First-principles data

## Na3HF2 [C2/m]
PET-MAD-S 1.6 (machine-learned potential) results
volume: 12.5 Å³/atom

## rhombohedral antimony triselenide
PBE+D3(BJ) results
volume: 26.2 Å³/atom
observed: Sb2Se3 (Pnma): volume = 26.92 Å³/atom (diffraction)

## hexagonal La2O2S [P-3m1]
GGA-PBEsol results
volume: 19.3 Å³/atom
observed: volume = 19.70 Å³/atom (diffraction)

## Al3InAsSb3 [R3m]
r²SCAN results
volume: 29.0 Å³/atom